compound, space group, functional, result, experiment
LuGaO3, P63cm, HSE, calculated minimum direct band gap 4.69 eV, -
In₂GeTe₄, "I4̄, #82", HSEsol, calculated minimum direct band gap 1.69 eV; density 5.43 g/cm³; formation energy ΔEcp relative to the most competing phases 106 meV atom⁻¹, -
PbCa₃S₄, "Pmmm, #47", HSE, calculated minimum direct band gap 2.81 eV; calculated E_gap with SO coupling 2.05 eV, -
AlAc₃Se₆, "Cmc2₁, #36", HSE, calculated minimum direct band gap 2.83 eV, -
CrGeSbO₆, "P4₂nm, #102", HSE, calculated minimum direct band gap 3.99 eV; density 6.19 g/cm³; formation energy ΔEcp relative to the most competing phases -1 meV atom⁻¹, -
CdBiO₂Br, "I4mm, #107", HSE, calculated minimum direct band gap 2.91 eV, -
AlGeSe₃, "P3̄1m, #162", HSE, calculated minimum direct band gap 2.52 eV, -
Ag2HgSnSe3S, P1, HSE, calculated minimum direct band gap 0.96 eV, -
Ti₂ThO₆, "C2/m, #12", HSE, calculated minimum direct band gap 4.94 eV, -
NaTiO₅As, "P2₁/c, #14", HSE, calculated minimum direct band gap 4.79 eV; calculated E_gap with SO coupling 4.76 eV, -
Y7ScO12, C2/c, HSE, calculated minimum direct band gap 5.54 eV, -
MnZnGeO₄, "P4₃22, #95", r²SCAN+U+rVV10, calculated minimum direct band gap 1.27 eV; calculated E_gap with SO coupling 1.26 eV, -
HfNa₂Te₃, "C2/m, #12", HSE, calculated minimum direct band gap 1.76 eV; calculated E_gap with SO coupling 1.24 eV, -
GaSr₃N₃, "P6₃/m, #176", HSE, calculated minimum direct band gap 1.55 eV; calculated E_gap with SO coupling 1.45 eV; density 4.65 g/cm³; formation energy ΔEcp relative to the most competing phases -21 meV atom⁻¹, "density = 4.616 g/cm³ (hexagonal, 235 K, X-ray density)"
FeYBaO₄, "Pnma, #62", r²SCAN+U, calculated minimum direct band gap 2.68 eV, -
MgCsCl₃, "P6₃/mmc, #194", HSE, calculated minimum direct band gap 6.80 eV, band gap = 8.5 eV
Ti₂Gd₂O₇ pyrochlore, -, r²SCAN+U, calculated minimum direct band gap 3.45 eV, band gap = 3.5 eV (cubic pyrochlore)
AlZnON, "Pmc2₁, #26", HSE06+D3, calculated minimum direct band gap 3.99 eV; density 4.71 g/cm³; formation energy ΔEcp relative to the most competing phases 21 meV atom⁻¹, -
Ca4MnO5, R-3m, r²SCAN+U, calculated minimum direct band gap 3.32 eV, -
VAgP₂Se₆, "P1, #1", HSE, calculated minimum direct band gap 1.57 eV, -
InGa3O6, Cm, HSE, calculated minimum direct band gap 3.74 eV; calculated E_gap with SO coupling 3.67 eV, "(In0.25Ga0.75)2O3 (alloy): band gap = 4.55 eV (film); In0.5Ga1.5O3 (alloy, monoclinic beta-Ga2O3 type (dominant), C2/m): band gap = 4.55 eV (film)"
MgBaO₂, "P3₁21, #152", HSE, calculated minimum direct band gap 4.82 eV; calculated E_gap with SO coupling 4.71 eV, -
BaZrB₂O₆, "R3̄c, #167", HSE, calculated minimum direct band gap 6.04 eV, -
ScLiBr₄, "P2/c, #13", HSE, calculated minimum direct band gap 4.38 eV, -
ordered CdTe₀.₂Se₀.₈, "I4̄, #82", HSE, calculated minimum direct band gap 1.49 eV, "CdTe0.2Se0.8 (alloy, P63mc): band gap = 1.56 eV (film, optical absorption)"
BaSi₆N₈, "Imm2, #44", HSE, calculated minimum direct band gap 4.94 eV, -
BeMgSi₂P₄, "C2, #5", r²SCAN+rVV10, calculated minimum direct band gap 1.57 eV, -
Ta₃ScNa₆Si₆O₂₄, "P1, #1", HSE, calculated minimum direct band gap 5.60 eV, -
ordered Mg₀.₅Hg₀.₅Se, "Pmn2₁, #31", HSE, calculated minimum direct band gap 1.33 eV; calculated E_gap with SO coupling 1.26 eV, -
NbBO₄, "F4̄3m, #216", HSE, calculated minimum direct band gap 6.46 eV; calculated E_gap with SO coupling 6.14 eV; density 2.57 g/cm³; formation energy ΔEcp relative to the most competing phases 83 meV atom⁻¹, "NbBO4 (zircon type, I41/amd): density = 5.27 g/cm³ (X-ray density)"
monoclinic In₂Ge₂O₇, -, HSE, calculated minimum direct band gap 3.89 eV; calculated E_gap with SO coupling 3.90 eV; density 5.67 g/cm³; formation energy ΔEcp relative to the most competing phases -27 meV atom⁻¹, band gap = 4.43 eV
Mo9O26, P2/c, r²SCANh, calculated minimum direct band gap 0.19 eV; density 4.27 g/cm³, -